BiSeO (I4/mmm) (under uniaxial strain of +1% in the [001] direction) was studied in PET-OMat-S (machine-learned potential), where its V/N equals 21.3 Å3/atom.
Within PET-MAD-S 1.6 (machine-learned potential), delafossite ScCuO2 (R-3m) (under uniaxial strain of -2.4% in the [0001] direction) is found to have a V/N of 12.6 Å3/atom. Experiment gives unstrained ScCuO2 (R-3m) a volume of 12.75 Å³/atom (diffraction).
Within GGA-PBEsol, ilmenite ZnSnO3 ((0001) plane strained biaxially by +3%) is found to have a V/N of 11.8 Å3/atom.
ScNbSn intermetallic (P4/nmm) was studied in PET-OMAD-S (machine-learned potential), where its V/N equals 21.1 Å3/atom.
Na2RbPS4 (I-42m) was studied in GGA-PBEsol, where its V/N equals 25.4 Å3/atom.
tin germanide (SnGe5) (P-4m2) was studied in HSE, where its V/N equals 24.8 Å3/atom.
aluminum oxide (Al2O3) (R3m) ((0001) plane strained biaxially by -1.5%) was studied in GGA-PBEsol, where its V/N equals 9.0 Å3/atom. As measured, unstrained Al2O3 (R-3c) has a volume of 8.50 Å³/atom (diffraction).
Hf2IrRh intermetallic (Fm-3m) was studied in GGA-PBEsol, where its V/N equals 17.0 Å3/atom.
Within r²SCAN+D3(BJ)-ATM, Rb3TaTeSePo2 (Cm) is found to have a V/N of 42.2 Å3/atom.
Within GGA-PBEsol, Sc6AlN7 (Immm) (-0.8% biaxial strain in the (001) plane) is found to have a V/N of 10.6 Å3/atom.
SrCu2SiS4 (I-42m) ((001) plane strained biaxially by +1.2%) was studied in r²SCAN, where its V/N equals 19.8 Å3/atom.
Within PET-OMat-S (machine-learned potential), ordered HgSe0.25S0.75 (P-43m) is found to have a V/N of 27.9 Å3/atom.
CdSbSe3 (R-3) was studied in MACE-MPA-0+D3(BJ) (machine-learned potential), where its V/N equals 27.5 Å3/atom.
cesium silver silicide (CsAgSi2) (P42/mmc) was studied in vdW-DF2, where its V/N equals 51.7 Å3/atom.
Within GGA-PBEsol, yttrium gold oxide (Y2AuO2) (I4/mmm) is found to have a V/N of 17.3 Å3/atom.
Ga3AlN4 (P-43m) (+0.8% biaxial strain in the (001) plane) was studied in r²SCAN, where its V/N equals 11.3 Å3/atom.
Within PET-OMat-S (machine-learned potential), CaLaIrCu intermetallic (P3m1) is found to have a V/N of 24.7 Å3/atom.
Cs3TaS2Se2 (Fmm2) was studied in r²SCAN, where its V/N equals 39.5 Å3/atom.
Within PET-MAD-S 1.6 (machine-learned potential), calcium copper oxide (Ca2CuO3) (Immm) (under uniaxial strain of +1.5% in the [001] direction) is found to have a V/N of 12.5 Å3/atom. When unstrained Ca2CuO3 (Immm) is measured, the volume is 12.56 Å³/atom (diffraction).
Within PET-OMat-S (machine-learned potential), InGa2P3 (I-4m2) (+1.5% biaxial strain in the (001) plane) is found to have a V/N of 23.0 Å3/atom.
Within rev-vdW-DF2, zirconium tantalum niobium germanide (Zr2TaNbGe2) (P-4m2) is found to have a V/N of 18.7 Å3/atom.
TaPt2Ni (I4/mmm) was studied in GGA-PBEsol, where its V/N equals 14.3 Å3/atom.
WRu3 intermetallic (Pm-3m) was studied in GGA-PBEsol, where its V/N equals 13.9 Å3/atom.
Rb2CaMgBi2 (P-4m2) was studied in PET-OMat-S (machine-learned potential), where its V/N equals 40.4 Å3/atom.